DFT results

* Cu2ZnSiTe3S (space group #8), nickel substitutional on silicon (NiSi): the study of a defect (r²SCAN, against HSE06's band edges) E_form (mid-gap Fermi level, growth conditions favoring the defect) 1.08 eV, defect formation energy at mid-gap on the lowest-energy site under the most favorable growth conditions 1.08 eV
* (011)-oriented double perovskite Ca3TeO6 surface: r2SCAN γ_surf 1.26 J m⁻²
* CuBSeS (space group I212121), (101) surface: r2SCAN γ_surf 0.48 J m⁻²
* Pr2NiIr (space group #11): r2SCAN bulk modulus K 77 GPa
* RbPtAs (space group #63): r2SCAN crystal density 8.14 g/cc, energy above the convex hull of competing phases 133 meV atom⁻¹, cohesive energy per atom 3.59 eV/atom, density of states at the Fermi level 0.34 per eV per atom
* MgZnB2O5 (space group #2), ion: Mn2+, site: Mg: a hybrid's calculation of manganese's light (HSE06 ΔSCF on r²SCAN+U's structure, scaled to measurement) Mn²⁺ emission energy 1.975 eV
* BiIrO4 (space group #14): r2SCAN ΔHf -1.02 eV/atom
* Sn2Te3 (space group #166): HSE06+D3 calculated band gap 0.00 eV
* AgHgPO4 (space group #43), silicon substitutional on phosphorus (SiP): r²SCAN, against HSE06's band edges acceptor level position above Ev 1.02 eV, deepest defect transition level, from the nearer of the VBM and CBM 0.86 eV
* (331)-oriented L21 Fe2VAl surface, spin polarisation off: PBEsol γ_surf 3.49 J m⁻²
* LaY7Cr8Te8O48 (space group #2): r²SCAN+U largest atomic magnetic moment 2.42 μB, net magnetization 0.00 T, energy advantage of parallel spin alignment over the best alternative arrangement -5 meV per magnetic atom
* MgAl2SiN4 (space group #121): the study of doping limits (r²SCAN+rVV10, against HSE06's band edges) n-type Fermi-level limit below EC -0.02 eV, lowest Fermi level attainable by p-type doping, referenced to the VBM 1.93 eV, larger of the doping-limit offsets EC − E_lim(n) and E_lim(p) − EV 1.93 eV
* GdBiS3 (space group #62): r2SCAN crystal density 6.41 g/cc, energy above the convex hull of competing phases 39 meV atom⁻¹, cohesive energy per atom 4.37 eV/atom
* LiYI4 (space group P2/m), (001) surface: r²SCAN+D4 valence band maximum below the vacuum level 6.66 eV
* K2SrZn2O4 (space group #52): r2SCAN crystal density 4.17 g/cc, energy above the convex hull of competing phases 27 meV atom⁻¹, cohesive energy per atom 3.82 eV/atom
* (110)-oriented MgCuZn surface (space group #74): r2SCAN γ_surf 1.37 J m⁻²
* Tl2HfSe3 (space group #11): DD-r²SCANH with spin-orbit coupling calculated band gap 1.05 eV
* Mg2SnGeP4 (space group #82): HSE06 calculated band gap 2.25 eV
* Ba3ZnO4 (space group #62): r²SCAN+rVV10 calculated band gap 3.45 eV
* LiBiSi2O6 (space group C2/c), (110) surface: r2SCAN γ_surf 0.56 J m⁻²
* Ti3NbC2 (space group #166), element: C: r2SCAN mean C 1s core-level shift due to screening -1.22 eV
* PbZrO3 (space group #38): r2SCAN calculated Eg^dir 3.37 eV
* (114)-oriented CeGa2Al2 surface (space group #139): r2SCAN γ_surf 0.90 J m⁻²
* PaPt2Al (space group P63/mmc), (10-13) surface: r2SCAN γ_surf 1.69 J m⁻²